First-principles data

Calculations on tetragonal perovskite monostrontium ruthenate [I4/mcm] (+0.5% (001) biaxial strain) with PBEsol yield a strain along the (001) plane normal of -0.417 %.
With PBE, we obtain for A-type Y2O3 [P-3m1] (at 5 GPa) a lowest zone-centre optic mode frequency (negative when imaginary) of 140.7 cm-1 and an ε$_∞$ (isotropic average) of 4.446. Experiment gives Y2O3 (Ia-3) at ambient pressure an electronic permittivity of 3.7 (square of refractive index).
Calculations on InGaO3 [R32] (-0.75% biaxial strain in the (10-10) plane) with HSE06@PBE yield a computed min. direct gap of 3.089 eV. Measurements on unstrained InGaO3 (β-Ga2O3 type, C2/m) find a band gap of 3.3 eV (approximate).
Calculations on orthorhombic tridymite (SiO2) [C2221] (-1.2% biaxial strain in the (001) plane) with PBE yield an ε(0) of 4.0. In the lab, unstrained SiO2 (amorphous, fused quartz) shows a static permittivity of 3.9 (at 1 MHz).
Calculations on HfTiZr$_2$O$_8$ [I$\bar{4}$2m] (-1.5% [001] uniaxial strain) with PBE yield an energy relative to the unstrained structure of 2.228 meV per atom and a uniaxial tensile stress (negative in compression) of -4.034 GPa.
With r2SCAN, we obtain for a sheet of In2Te3 (on the lattice of Sb2Te3) (remark: doubtful) a WF of 5.71 eV.
With r2SCAN, we obtain for RbAgO [I4/mmm] an average volume per atom of 24.4 Å³/atom. Experiment gives it a volume of 23.74 Å³/atom (diffraction).
Calculations on NaBSe$_2$ [Cm] (pressurized to 5 GPa) with PBE+D3 yield a density of states within about 0.2 eV of the Fermi energy of 0.365 states/eV per atom and a mean carrier speed at the Fermi energy of 3.015 10⁵ m/s.
Calculations on Ba$_8$Sb$_4$OH$_2$ [I4/mmm] (+1.2% (001) biaxial strain) with PBEsol yield a strain along the (001) plane normal of -0.568 %.
Calculations on Ta$_2$CN [P$\bar{6}$m2] (-1.2% [0001] uniaxial strain) with PBE yield a density of states within about 0.2 eV of the Fermi energy of 0.515 states/eV per atom, a mean carrier speed at the Fermi energy of 3.945 10⁵ m/s, an energy relative to the unstrained structure of 3.982 meV per atom and a uniaxial tensile stress (negative in compression) of -9.460 GPa.
Calculations on trigonal ordered ReS₀.₅Se₀.₅Te [P3m1] with LAK (remark: doubtful: it includes the strain energy of another functional's geometry) yield a formation enthalpy of 0.09 eV atom⁻¹.
Calculations on Mn2FeNi [P4/mmm] (-0.75% uniaxial strain along [110]) with PBE yield a density of states within about 0.2 eV of the Fermi energy of 0.924 states/eV per atom, a degree of spin polarisation around E$_F$ of 35.67 %, a largest atomic spin magnetic moment of 3.505 Bohr magnetons, an energy relative to the unstrained structure of 0.518 meV per atom and a uniaxial tensile stress (negative in compression) of -1.788 GPa.
With rVV10, we obtain for WMoSe4 [P-6m2] (remark: without LO-TO splitting) an ω$_{max}$(Γ) of 329 cm-1.
Calculations on BaO6BrCl [Cc] (+2.4% biaxial strain in the (010) plane) with PBEsol (remark: doubtful) yield a direction-averaged hole mass m$_h$ (harmonic mean) of 6.830 m_e.
With PBE, we obtain for La2SSe2 [P-6m2] (+1.2% biaxial strain in the (10-10) plane) a lattice parameter c of 9.551 Å, a density of 4.376 g cm⁻³, a mean nearest-neighbor separation of 2.935 Å, a shortest S–neighbor distance in the first coordination shell of 2.674 Å, a largest S–ligand distance in the first coordination shell of 2.676 Å and a strain along the (10$\bar{1}$0) plane normal of -1.265 %.
Calculations on Cr$_3$CP [Cmcm] with PBE yield an average volume per atom of 10.6 Å³/atom.
With PBE, we obtain for vanadium(III) nitride [P6$_3$/mmc] (+1% (0001) biaxial strain) a strain along the (0001) plane normal of -0.366 %.
Calculations on a two-dimensional (2D) nanosheet of ordered W$_{0.5}$Mo$_{0.5}$O$_3$ with LDA (remark: doubtful) yield an a-axis lattice constant of 3.720 Å, a unit-cell edge length b of 3.739 Å and a mean nearest-neighbor separation of 1.795 Å.
With PBE, we obtain for rubidium aluminate [Fd$\bar{3}$m] (+1.5% (110) biaxial strain) a m$_e$* of 0.39 m_e.
With PET-OMat-S+D3(BJ) (machine-learned potential), we obtain for ordered GaP$_{0.5}$As$_{0.5}$ [P3m1] (+3% [11$\bar{2}$0]/[1$\bar{1}$00] shear strain) (remark: without LO-TO splitting) an ω$_{max}$(Γ) of 347 cm-1.
With r2SCAN, we obtain for alpha-bismuth iron oxide (pressurized to 3 GPa) a magnetic moment per atom of 0.00 μB/atom. In experiments on BiFeO3 (perovskite), the saturation moment per atom is 0.01 μB (in a saturating field, 5 K, weak ferromagnetism of canted antiferromagnet, epitaxial film, SQUID magnetometry).
With PET-OMAD-S (machine-learned potential), we obtain for LuGa$_2$AlO$_6$ [Cm] (+1.5% (001) biaxial strain) an energy relative to the unstrained structure of 4.717 meV per atom and an average in-plane normal stress (+ tensile, − compressive) of 3.984 GPa.
Calculations on trigonal elemental selenium [P3$_1$21] with LDA (remark: doubtful: it relaxed to a cell whose proportions differ from the given one's by over 8%) yield a total-energy difference E − E_P3221 of -0.18 meV per atom, a Voigt–Reuss–Hill shear modulus of 26.45 GPa, a Young's modulus (Voigt–Reuss–Hill average) of 64.76 GPa and a VRH Poisson's ratio of 0.224. Experiment gives it a shear modulus of 6.46 GPa (gray), a Young's modulus of 23.4 GPa (trigonal, isotropic value calculated from elastic data) and a Poisson's ratio of 0.27 (from measured elastic constants, ultrasonic).
Calculations on In$_2$AlAsSb$_2$ [P3m1] (pressurized to 4 GPa) with r²SCAN+D3(BJ) (remark: doubtful: the gap is so narrow that the bands may be crossed or inverted) yield a computed min. direct gap of 0.106 eV.